With DFT (LDA), we obtain for a (11-20)-oriented rhombohedral AlB3P2As2 surface (R3m, no. 160) (d_slab = 6.8 Å) an ionization potential (IP) of 5.44 eV.
With DFT-PBE, we obtain for rhombohedral In2AlGaO6 (R3, no. 146) a CBM effective mass of 0.24 m_0.
Calculations on neutral V_Ga in tetragonal ordered In0.5Ga0.5N (P-4m2, no. 115) (cell size N_atoms = 32) with DFT-PBEsol yield a cell spin magnetic moment of 2.987 μB and a largest single-site spin moment (m_max) of 0.422 μB.
Calculations on tetragonal CaPd2As2 (I4/mmm, no. 139) with PET-OMat-S (machine-learned potential) yield a cell volume per atom of 19.5 Å³ per atom.
Calculations on Si substituting for B in WB4 (Immm) (under +1.5% of biaxial strain in the (001) plane, 1 in 32) with DFT-PBEsol yield a substitution energy E_sub of 0.98 eV.
Calculations on the (10-10) surface of wurtzite CdTe (P63mc) (12.1 Å film) with DFT-PBEsol (remark: doubtful: it includes the strain energy of another functional's geometry) yield a surface formation energy of 0.23 J/m^2.
Calculations on a (100)-oriented tetragonal YSc2InN4 surface (I-4m2, no. 119) (d_slab = 9.4 Å) with DFT-PBE yield an ionization potential (IP) of 3.73 eV.
With DFT-PBEsol, we obtain for triclinic Cd5Zn5S2Te8 (P1, no. 1) a length of lattice vector a of 4.340 Å, a unit-cell parameter b of 7.526 Å and a c of 17.94 Å.
With DFT (LDA), we obtain for P substituting for O (6-fold site) in tetragonal SrHfO3 (I4/mcm) (1 in 18) (remark: doubtful: it includes the strain energy of another functional's geometry) a substitution energy E_sub of 8.38 eV.
With DFT-PBEsol, we obtain for monoclinic ordered GaP0.5As0.5 (C2/m, no. 12) a length of lattice vector a of 13.18 Å, a unit-cell parameter b of 3.914 Å, a c of 6.781 Å, a ρ of 4.727 g/cc, a ⟨d_NN⟩ of 2.353 Å and a β angle of the conventional unit cell of 99.87 degrees.
With DFT (LDA), we obtain for a (100)-oriented orthorhombic CoNiSi4 surface (Pmmn, no. 59) (d_slab = 3.8 Å) an E_vac − E_F of 4.79 eV.
Calculations on a freestanding sheet of monoclinic TiPtSe2Te2 (Cm, no. 8) (1 layer thick) with rev-vdW-DF2 (remark: doubtful) yield a conduction band minimum below the vacuum level of 4.83 eV.
With DFT-PBE, we obtain for rhombohedral Co3PtSi4 (R3, no. 146) a calculated energy gap of 0.00 eV.
Calculations on a (111)-oriented cubic LaIn3 surface (Pm-3m, no. 221) (d_slab = 13.9 Å) with DFT (LDA) yield a DOS within ~0.2 eV of E_F of 0.596 states/eV per atom.
Calculations on cubic Ba3NBi (Pm-3m, no. 221) with PET-MAD-S 1.6+D3(BJ) (machine-learned potential) yield a cell volume per atom of 32.9 Å³ per atom.
With PW91, we obtain for the (111) surface of Pd (Fm-3m) (13.4 Å film) an E_vac − E_F of 5.28 eV. Experimentally, the (111) surface of Pd (Fm-3m) has a work function of 5.55 eV ((111) face).
With DFT (LDA), we obtain for a freestanding sheet of monoclinic WMoS2Te2 (Cm, no. 8) (1 layer thick) a calculated lowest direct band-gap energy E_dir of 1.374 eV.
Calculations on a neutral O vacancy (site 2 of 3) in MoO3-II (P21/m) (32-atom cell) with r2SCAN+rVV10 yield a calculated largest energy gap near the Fermi level of 1.484 eV and a calculated energy separation between the highest filled and lowest empty states of 0.143 eV. Measurements on undoped MoO3 (Pnma) find a band gap of 2.9 eV.
With DFT-PBEsol, we obtain for rhombohedral PtTe (R-3m, no. 166) (with +1% equibiaxial strain applied parallel to (0001)) a length of lattice vector a of 4.002 Å and a c of 19.59 Å. Measurements on unstrained PtTe (R-3m) find a = 3.958, c = 19.819 Å (295 K, powder X-ray diffraction).
Calculations on cubic ordered AlSb0.25As0.75 (P-43m, no. 215) with DFT-PBEsol (remark: doubtful) yield a static dielectric constant κ of 12.6.
With DFT-PBE, we obtain for a (10-10)-oriented NiAs-type BiNi surface (P6_3/mmc, no. 194) (d_slab = 7.1 Å) an E_vac − E_F of 4.27 eV.
With DFT-PBEsol, we obtain for a (010)-oriented monoclinic LiAgCo2O4 surface (C2/m, no. 12) (d_slab = 7.1 Å) a ⟨d_NN⟩ of 1.908 Å, a vertical distance between the film's topmost and bottommost nuclei of 6.287 Å and a minimum atomic pair distance r_min of 1.792 Å.
With DFT-PBE, we obtain for a (10-10)-oriented wurtzite copper(I) chloride surface (P6_3mc, no. 186) (d_slab = 13.2 Å) (remark: doubtful: the cells may differ in a second way, such as a distortion that only some of them made, so their differences needn't come from the stated change) a surface formation energy of -0.12 J/m^2.
Calculations on neutral V_Al in tetragonal aluminum phosphate (I-4, no. 82) (30-atom supercell at -1% equibiaxial strain parallel to (001), pure elements as reservoirs) with DFT-PBEsol yield a formation energy of 13.62 eV.